With r2SCAN+rVV10, we obtain for Mg3HgTe4 in R3m a volume of 33.9 A^3/atom.
With DFT-r2SCAN, we obtain for LuScO3 in P63cm a volume of 12.9 A^3/atom.
With r2SCAN+rVV10, we obtain for CdZnTe2 in I-42d a κL along a at room temperature (BTE, r2SCAN) of 5.50 W/(m K), a κL along b at room temperature (r2SCAN, phonon BTE) of 5.50 W/(m K), a lattice contribution to the c-axis thermal conductivity at room temperature from Boltzmann transport theory at the r2SCAN level of 5.07 W/(m K), a Λ50 at room temperature (phonon BTE, r2SCAN) of 171.3 nm, a r2SCAN-BTE orientationally averaged lattice thermal conductivity at room temperature in the isotopically pure limit of 5.43 W/(m K) and a proportion of heat-carrying phonon scattering due to four-phonon interactions in an r2SCAN BTE calculation at room temperature of 21.4 %. Measurements on Cd0.5Zn0.5Te (alloy, F-43m) find a thermal conductivity of 2.473 W/(m K) (295 K, photopyroelectric diffusivity and effusivity).
Calculations on SrAl2Se4 in Cccm with a photodiode's simulation (drift-diffusion, with HSE06's gap and AMSET on r2SCAN's bands) yield a photodiode 3 dB bandwidth of 4.37 GHz, a bandwidth-efficiency product of 4.37 GHz, a saturation current density J_sat of 386.1 A/cm² and a quantum efficiency under 213 nm illumination of 100 %.
With r2SCAN+D4, we obtain for iridium diarsenide in P-1 a volume of 18.9 A^3/atom. Experimentally, IrAs2 (P21/c) has a volume of 17.34 Å³/atom (diffraction).
With DFT-r2SCAN, we obtain for ScFeCo2 (331) in Fm-3m a surface energy σ of 2.14 J m⁻².
Calculations on CuPt-ordered GaAlAs2 in R3m with HSEsol yield a calculated band gap of 1.73 eV.
With DFT-HSE06, we obtain for sodium ethanedioate in P21/c a calculated band gap of 5.18 eV.
With DFT-r2SCAN, we obtain for LiNb2O5 in P1 a shear modulus G of 61 GPa and a Young's modulus E of 157 GPa.
Calculations on SrCaCu2O4 in P4/mmm with r2SCAN+U (remark: without scattering by spins) yield a κL along a at room temperature (BTE, r2SCAN+U) of 10.25 W/(m K), a b-axis κL at room temperature from the phonon BTE with r2SCAN+U of 10.25 W/(m K), a κph ∥ c (300 K, BTE, r2SCAN with Hubbard U) of 4.64 W/(m K), a maximum directional κL at room temperature from the r2SCAN+U phonon Boltzmann transport equation of 10.25 W/(m K) and an average κL at room temperature without isotope scattering (r2SCAN+U, phonon BTE) of 8.47 W/(m K).
With DFT-HSE06, we obtain for Ti2Sn3O10 in Cmm2 a wavenumber of the most intense infrared band (HSE06) of 351 1/cm, an IR intensity of the strongest mode (HSE06) of 3857 km/mol per formula unit, a ΣI_IR/V (all modes, HSE06) of 115.72 km/mol per Å³, a HSE06 intensity of the strongest IR band as a share of the total IR intensity of 20 % and a highest zone-centre vibrational wavenumber from HSE06, excluding the LO shift of 795 1/cm.
Calculations on Hf3SnO8 in P1 with r2SCANh yield a total (electronic + ionic) dielectric constant of 17.4. Measurements on Hf3SnO8 (alloy, Pbcn) find a static permittivity of 13 (dielectric measurement).
Calculations on n = 3 Ruddlesden–Popper Sr4Ti3O10 with DFT-HSE06 yield a calculated band gap of 3.37 eV. Experimentally, Sr4Ti3O10 (I4/mmm) has a band gap of 3.39 eV (film, 49.3 nm, in the basal plane, ellipsometry and reflectivity).
Calculations on beta-nickel monoaluminide (wavelength: 555, thickness: 200) with PBEsol, for the best-conducting or the mean polarisation (remark: above a zero of ε1 at 1.80 eV that is too damped to count) yield a lowest plasmon energy (best-conducting or mean polarization) of 17.39 eV.
Calculations on Rb2AuCd in R3m with vdW-DF3-opt2 yield an E_f of -0.19 eV atom⁻¹.
With the Boltzmann equation for a metal (r2SCAN, scaled by Ziman's formula, with PBEsol's spin-orbit correction), we obtain for LaHfRh in P4/nmm a r2SCAN Ziman electron-phonon resistivity at 77 K, SOC-corrected where applicable of 8.53 micro-ohm cm.
With r2SCAN+rVV10, we obtain for CsIOF4 in Pnma a compression modulus of 17 GPa.
With G0W0 from r2SCAN, we obtain for CdTl in P4/nmm an excited-electron lifetime at 2 eV from one-shot GW of 10.6 fs, a G0W0 electron inelastic scattering length at 2 eV of 14.8 nm, a G0W0 electron inelastic scattering length at 5 eV of 3.2 nm, a quasihole lifetime at 2 eV from one-shot GW of 7.1 fs and a G0W0 hole inelastic mean free path at 2 eV of 7.6 nm.
Calculations on ScGaS3 in Cmc21 with derived from AMSET without the carriers' screening of phonons (r2SCAN's bands fitted to HSE06's, with spin-orbit coupling), and from the phonons' Boltzmann equation (r2SCAN+rVV10) yield an n-type zT_max at 900 K with κ_lat extrapolated from 300 K of 0.274.
With DFT-r2SCAN, we obtain for TiVS3 in R-3 a volume of 17.9 A^3/atom.
Calculations on LaMnSbO6 in P312 with DFT-r2SCAN yield a maximum zone-center phonon frequency without the nonanalytic correction of 692 1/cm, a strongest IR peak intensity normalized to the sum of all IR intensities of 42 %, an integrated molar absorption coefficient of the strongest IR line of 3344 km/mol per formula unit, a total IR intensity per unit volume of 67.40 km/mol per Å³ and a frequency ω of the phonon with the highest infrared intensity of 460 1/cm.
Calculations on NdMgHg in P-62m with DFT-r2SCAN yield a ρ of 7.84 g/cm³, an energy relative to competing phases of -59 meV/atom and a density of states at the Fermi energy of 0.68 per eV per atom.
Calculations on Cs2CuCrS4 in Fddd with DFT-r2SCAN yield a lowest principal plasma energy of 0.48 eV, an Ep,mid/Ep,max of the three principal plasma energies of 0.38, a flat-surface solar absorptance of 82 %, a visible light transmittance of a film 10 nm thick of 68 %, a −Re(ε)/Im(ε) at a wavelength of 633 nm of 0.00 and a reflectance (633 nm) of 21 %.
Calculations on monoclinic lutetium sesquioxide in C2/m with DFT-r2SCAN yield a ρ of 10.28 g/cm³, an energy relative to competing phases of 43 meV/atom and an atomization energy per atom of 7.25 eV atom⁻¹. Experimentally, Lu2O3 (Ia-3) has a density of 9.42 g/cm³ (theoretical density).
Calculations on Cu2In2Se3S in C2 with DFT-HSE06 yield a calculated minimum direct band gap of 0.88 eV. Experiment gives CuInS0.5Se1.5 (alloy, I-42d) a band gap of 1.0 eV (film, spray pyrolysis).
With r2SCAN's bands fitted to HSE06's (with spin-orbit coupling), we obtain for BaAg4Se3 in Cmcm an electronic band gap used (HSE06 hybrid functional, spin-orbit effects included) of 0.78 eV.
With DFT-r2SCAN, we obtain for the (105) surface of CaBi2Ta2O9 in I4/mmm a surface energy σ of 0.91 J m⁻².
With r2SCAN+DMFT at 600 K with a fixed double counting, we obtain for DyRu2B in Pnma a sensitivity of the electrical resistivity to a factor-of-ten decrease in the assumed scattering rate of 86 %.
With DFT-r2SCAN, we obtain for Be2SnSiAs4 in I-4 a κL along the highest-κ direction at room temperature (r2SCAN, BTE) of 37.08 W/(m K).
Calculations on Ca9In3O2 in P-3m1 with DFT-r2SCAN (remark: the magnetic order is undecided) yield a magnetic moment per atom of 0.02 μB/atom.
With DFT-r2SCAN, we obtain for Sc5SbTe5 in C2/m a shear modulus G of 36 GPa and a Young's modulus E of 90 GPa.
With isotropic Eliashberg theory in r2SCAN, we obtain for rock-salt HfC in Fm-3m an isotropic Eliashberg Tc (r2SCAN) of 0.0 K.